baryte (BaSO4) / rev-vdW-DF2 / lattice constant a: 8.884 Å / length of lattice vector b: 5.448 Å / cell parameter along the c axis: 7.164 Å; vs lab value: a = 8.886, b = 5.455, c = 7.16 Å (single crystal, 300 K, single-crystal X-ray diffraction, on the paper's own axes)
intermetallic CeRhIn5 (P4/mmm) / MS2 / spin magnetic moment of Ce: 0.95 Bohr magnetons; vs lab value: ordered moment 0.75 μB (for Ce)
ZnBr2 (I41/acd) / DFT (PBEsol) / E_f: -0.86 eV per atom; vs lab value: formation enthalpy -1.136 eV/atom (298 K)
marcasite FeTe2 / PBE+U (remark: in its own antiferromagnetic order) / net magnetic moment μ: 0.00 μ_B/atom
barium gallium selenide BaGa4Se7 (Pc), on the r2SCAN+rVV10 structure / CAM-B3LYP / theoretical minimum direct band gap: 5.14 eV; vs lab value: band gap 2.64 eV
double perovskite Sr2InNbO6 (P21/c) / PBE0 / lattice constant a: 5.716 Å / length of lattice vector b: 5.758 Å / cell parameter along the c axis: 9.918 Å / lattice parameter β: 125.27 deg; vs lab value: a = 5.735, b = 5.742 Å (neutron powder diffraction, on the paper's own axes)
pyromorphite (Pb5(PO4)3Cl) / r2SCAN meta-GGA / lattice constant a: 10.041 Å / cell parameter along the c axis: 7.312 Å; vs lab value: a = 9.976, c = 7.351 Å (diffraction)
CsCl-type MgAg / RPBE / E_f: -0.24 eV per atom; vs lab value: formation enthalpy -37.6 kJ/mol (B2)
MoPt (Pmma) / PET-MAD (a learned potential that was trained on r2SCAN), at its own relaxed structure and not DFT's / E_f: -0.34 eV per atom
PbCl2-type BaBr2 / PBE0 / theoretical minimum direct band gap: 6.24 eV
bixbyite Lu2O3 / BLYP / volume: 14.6 A^3/atom; vs lab value: volume 14.04 Å³/atom (diffraction)
CsCdAuS2 (Cmme) / revPBE / lattice constant a: 7.049 Å / length of lattice vector b: 14.561 Å / cell parameter along the c axis: 6.315 Å; vs lab value: a = 6.583, b = 14.055, c = 6.037 Å (diffraction, on the paper's own axes)
gamma′-Ni3Al (Pm-3m) / r2SCAN+rVV10 / net magnetic moment μ: 0.22 μ_B/atom; vs lab value: saturation moment per atom 0.0575 μB (L12)
potassium lead chloride KPb2Cl5 (P21/c) / BEEF-vdW / incompressibility: 13 GPa
hexagonal Laves phase ScFe2 (P63/mmc) / revTPSS / net magnetic moment μ: 0.89 μ_B/atom; vs lab value: net moment 0.773 μB/atom (at 4 K, from magnetisation isotherms, on a powder)
rock salt TiN / r2SCAN0 (remark: perhaps far from converged in the k-mesh) / θ_D: 982 K; vs lab value: Debye temperature 636 K (B1, calorimetric, computed per mole of metal atoms only, low-temperature specific heat)